[optB88-vdW] LaCo2Ga2B [P4/mmm, no. 123]: N(E) within ~0.2 eV of E_F = 0.612 states/eV per atom, spin polarization P close to the Fermi level = 16.90 %, maximum local spin moment = 0.609 μB
[HSEsol] Mn2AlGe [I4mm, no. 107], uniaxial [110] strain of +2%, laterally clamped (remark: doubtful: the average over energy may be far from the value at the Fermi level itself, and can even change the other way): N(E) within ~0.2 eV of E_F = 0.242 states/eV per atom
[SOGGA] Sc5Rh [C2/m, no. 12]: N(E) within ~0.2 eV of E_F = 1.268 states/eV per atom
[DFT-r2SCAN] hexagonal Mn3Ge, ε_biax = +1.2% in the (11-20) plane: N(E) within ~0.2 eV of E_F = 0.750 states/eV per atom, spin polarization P close to the Fermi level = -34.02 %, maximum local spin moment = 3.641 μB, energy difference ΔE with respect to the unstrained lattice = 1.997 meV atom⁻¹, half-trace of the in-plane stress tensor (compression negative) = 1.646 GPa; vs lab value: unstrained Mn3Ge (hexagonal, breathing kagome, P63/mmc): ordered moment 2.2 μB (for Mn, 10 K, polarized neutron diffraction)
[DFT-PBEsol] TaMo2W3 [P4/mmm]: N(E) within ~0.2 eV of E_F = 0.455 states/eV per atom, Voigt–Reuss–Hill shear modulus = 130.6 GPa, E_Hill = 340.6 GPa, elastic constant C11 = 494.6 GPa, elastic constant C12 = 198.1 GPa, elastic constant C13 = 182.7 GPa
[HSEsol] ordered Mg0.5Cd1.5Pd [P6/mmm, no. 191]: N(E) within ~0.2 eV of E_F = 0.375 states/eV per atom, Voigt–Reuss–Hill shear modulus = 28.28 GPa, E_Hill = 76.67 GPa, elastic constant C11 = 104.5 GPa, elastic constant C12 = 69.41 GPa, elastic constant C13 = 71.75 GPa
[DFT (LDA)] Y4BNS2 [P2/m, no. 10]: N(E) within ~0.2 eV of E_F = 0.214 states/eV per atom
[AM05] RhAl4 [R-3m, no. 166]: N(E) within ~0.2 eV of E_F = 0.501 states/eV per atom